{"formula": "nickel(001)", "case": "t_film = 15.8 Å", "xc": "r2SCAN", "surface energy σ [J m⁻²]": 2.55, "measured": "Ni (fcc, Fm-3m): mean surface energy = 2.27 J/m² (best value, extrapolated to 0 K)"}
{"formula": "L11 PtCu(11-20)", "case": "t_film = 6.8 Å", "xc": "LDA", "remark": "doubtful: the k-mesh, or the interpolation on it, may be too coarse", "average DOS within approximately ±0.2 eV of the Fermi level [states/eV per atom]": 0.670}
{"formula": "CsNaPdI2Br4", "sg": "I-4m2", "xc": "HSE06+D3(BJ)", "remark": "doubtful: it includes the strain energy of another functional's geometry", "mixing energy relative to Cs2PdI2Br4 and Na2PdI2Br4 in the I4/mmm structure [meV/atom]": 7.131}
{"formula": "Al3 Zn2", "case": "slab cut parallel to the (010) plane, thickness ≈ 14 Å, indexed as {110} in the underlying cubic cell, Ga substituted for the outermost Al", "xc": "PBEsol", "avg. NN distance r_NN [angstrom]": 2.783, "height difference Δz between the highest and lowest atoms [angstrom]": 12.77, "separation between a replacement atom and the closest atom in the rest of the thin film [angstrom]": 2.791}
{"formula": "Br1 F1 Rb2", "sg": "P4/mbm", "xc": "PBE", "V/N [A^3/atom]": 32.4}
{"formula": "Pb1 Se5 Sn4(110)", "sg": "I4/mmm", "case": "t_film = 6.0 Å", "xc": "LDA", "surface energy σ [J m⁻²]": 0.22}
{"formula": "As1 In3 Sb2(010)", "sg": "Imm2", "case": "t_film = 13.5 Å", "xc": "PBEsol", "ionization potential [eV]": 4.60}
{"formula": "rock-salt BaSe", "sg": "Fm-3m", "case": "(001) surface, 10.0 Å film", "xc": "r2SCAN", "surface energy σ [J m⁻²]": 0.34}
{"formula": "B2 MgAu", "sg": "Pm-3m", "case": "neutral V(Au) defect, 32-atom supercell", "xc": "r2SCAN", "average DOS within approximately ±0.4 eV of the Fermi level [states/eV per atom]": 0.268}
{"formula": "Au1 In2 Sb3(010)", "sg": "Imm2", "case": "t_film = 14.0 Å", "xc": "PBEsol", "surface energy σ [J m⁻²]": 0.42}
{"formula": "trigonal tellurium", "case": "neutral V(Te) defect, 27 atoms per supercell, pure elements as reference", "xc": "PBE+D3(BJ)", "remark": "doubtful", "E_form [eV]": 0.76, "measured": "Te (P3121): vacancy formation energy = 0.8 eV (single crystal, approximate, from quenched-in acceptor concentration attributed to vacancies, quenching)"}
{"formula": "Bi4 Hf1 Sb2 Sr1", "sg": "P-4m2", "xc": "LDA", "average DOS within approximately ±0.4 eV of the Fermi level [states/eV per atom]": 0.588}
{"formula": "SnSb", "sg": "Pmna", "xc": "PBE", "average DOS within approximately ±0.2 eV of the Fermi level [states/eV per atom]": 0.504}
{"formula": "WS2", "sg": "P63/mmc", "case": "sheet, 1 layer", "xc": "HSE06", "ionization potential [eV]": 6.06, "measured": "WS2 (R3m): ionisation energy = 5.74 eV (film, 1 layer)"}
{"formula": "chalcopyrite zinc tin phosphide", "sg": "I-42d", "xc": "MS2", "computed minimum direct energy gap [eV]": 1.279, "measured": "band gap = 1.45 eV (chalcopyrite, 300 K, direct, undoped)"}
{"formula": "Ba1 Nb2 O6 Sr1", "sg": "P4/mmm", "case": "N(O) defect (site 3 of 3), 16.7% N substitution", "xc": "PBE", "average DOS within approximately ±0.4 eV of the Fermi level [states/eV per atom]": 0.197}
{"formula": "MgZnO2", "sg": "Pmn21", "case": "(100) surface, 6.6 Å film", "xc": "PBE", "avg. NN distance r_NN [angstrom]": 1.925, "slab thickness between the outermost nuclei [angstrom]": 5.004, "minimum distance between any two atoms [angstrom]": 1.889}
{"formula": "Hg2 S1 Se2 Te1 Zn2", "sg": "R3m", "xc": "SevenNet-l3i5 (machine-learned potential)", "V/N [A^3/atom]": 27.7}
{"formula": "yttrium monochloride", "case": "free-standing 2D crystal", "xc": "HSE06", "computed bandgap [eV]": 0.00}
{"formula": "YCu", "sg": "Pm-3m", "case": "(110) surface, 9.7 Å film", "xc": "PBEsol", "surface energy σ [J m⁻²]": 1.19}
{"formula": "M'-yttrium tantalate", "sg": "P2/c", "xc": "LDA", "remark": "doubtful: it includes the strain energy of another functional's geometry", "E_form [eV/atom]": -3.68, "measured": "formation enthalpy = -2067 kJ/mol, or -3.571 eV/atom (M' monoclinic, powder, 298 K, oxide melt solution calorimetry with literature oxide enthalpies)"}
{"formula": "Cu2 O3 Zn1", "sg": "Pmmn", "xc": "PBE", "E_form [eV/atom]": -0.76}
{"formula": "rhenium ditelluride(110)", "sg": "Pa-3", "case": "t_film = 4.6 Å", "xc": "PBEsol", "workfunction [eV]": 4.40}
{"formula": "Al2 Cu1 Ni1", "sg": "P4/mmm", "xc": "PBEsol", "average DOS within approximately ±0.2 eV of the Fermi level [states/eV per atom]": 0.239, "⟨v_F⟩ [10⁵ m/s]": 8.929}
{"formula": "O4 Si1 Sn1", "sg": "Cmmm", "case": "neutral V(O) defect (3-fold site), +0.8% equibiaxial strain parallel to (001) ({001} of the underlying tetragonal lattice), 24-atom simulation cell, pure elements as reservoirs", "xc": "PBE+D3(BJ)", "remark": "doubtful: it includes the strain energy of another functional's geometry", "E_form [eV]": 3.68}
{"formula": "Ga5AlP5As", "sg": "P1", "xc": "HSE06@PBE", "computed bandgap [eV]": 1.24}
{"formula": "Mg1 O5 Zn4(100)", "sg": "C2/m", "case": "t_film = 17.4 Å", "xc": "LDA", "remark": "doubtful: it includes the strain energy of another functional's geometry", "surface energy σ [J m⁻²]": 2.68}
{"formula": "LaYO3", "sg": "P21/m", "case": "(010) surface, 5.6 Å film", "xc": "WC", "ionization potential [eV]": 3.65}
{"formula": "Ga1 O6 Sc3", "sg": "R3", "xc": "PBE", "computed bandgap [eV]": 4.22}
{"formula": "SnSi9", "sg": "R3m", "xc": "r2SCAN", "lattice parameter a [angstrom]": 3.928, "c [angstrom]": 48.20}
{"formula": "Mo1 Nb1 Se8 W2", "sg": "P-6m2", "case": "Bi(W) defect, 25% Bi substitution", "xc": "LDA", "average DOS within approximately ±0.4 eV of the Fermi level [states/eV per atom]": 0.310}
{"formula": "Ni3 Pt1 Si4", "sg": "Amm2", "xc": "PBEsol", "lattice parameter a [angstrom]": 3.341, "unit-cell parameter b [angstrom]": 6.079, "c [angstrom]": 9.523}